Computed values

PBE0@PBE gives tetragonal MgWO₄ (110) in I4₁/amd, No. 141 (9.5 Å film) a theoretical direct gap Eg,dir of 6.357 eV. In the lab, bulk MgWO4 (wolframite, monoclinic, P2/c) shows a band gap of 4.06 eV. DFT-PBE predicts that zinc-blende ZnS (110) (11.4 Å film) (remark: doubtful: it includes the strain energy of another functional's geometry) has a surface energy σ of 0.41 J/m². DFT-PBEsol gives monoclinic ordered Cd₀.₂₅Zn₀.₇₅O in Cm, No. 8 (remark: doubtful: the gap is so narrow that the bands may be inverted) a conduction-band effective mass of 0.07 m₀. revPBE predicts that orthorhombic Cs₂LiVS₄ in Fddd, No. 70 (remark: doubtful: it includes the strain energy of another functional's geometry) has a formation energy from the elements of -1.16 eV atom⁻¹. HSE06@PBE predicts that a neutral F vacancy in AlF3 in Pm-3m (32-atom cell) has a theoretical largest Eg near the Fermi energy of 6.213 eV, a theoretical ε(lowest unoccupied) − ε(highest occupied) of 2.243 eV, a cell spin magnetic moment of 1 μB and a highest spin magnetic moment among all atomic sites of 0.096 μB. In experiments on undoped AlF3 (R-3c), the band gap is 11.0 eV (approximate value). DFT-r2SCAN predicts that F substituting for S in WMoO2S2 in P-6m2 (1 in 8) (remark: doubtful: it includes the strain energy of another functional's geometry) has a ΔE_sub of -1.28 eV. DFT-r2SCAN predicts that α-cristobalite SiO₂ has a V/N of 14.3 Å^3/atom. As measured, it has a volume of 14.27 Å³/atom (296 K, diffraction). HSE06@PBE predicts that a neutral missing tellurium atom (v(Te)) in monoclinic Ge₄SSe₂Te in Pm, No. 6 (32-atom cell) has a theoretical largest Eg near the Fermi energy of 0.880 eV and a theoretical ε(lowest unoccupied) − ε(highest occupied) of 0.880 eV. B3LYP predicts that orthorhombic Ag₄SeSO₈ in F222, No. 22 (remark: doubtful: it includes the strain energy of another functional's geometry) has a mixing enthalpy with respect to Fddd Ag₂SO₄ and Fddd Ag₂SeO₄ of 2.215 meV atom⁻¹. DFT-PBE predicts that rhombohedral Sb (112̄0) in R3̄m, No. 166 (15.1 Å film) (remark: doubtful) has a density of states within about 0.2 eV of the Fermi energy of 0.175 states/eV per atom. PET-OMat-S+D3(BJ) (machine-learned potential) predicts that trigonal Ga₂Al₄AsPSb₄ in P3m1, No. 156 has a V/N of 26.3 Å^3/atom. DFT-r2SCAN predicts that a neutral missing gallium atom (v(Ga)) (next to 1 N) in monoclinic Ga₂Al₂N₃Sb in Pm, No. 6 (32-atom cell, from the pure elements) has an energy of formation of 0.79 eV.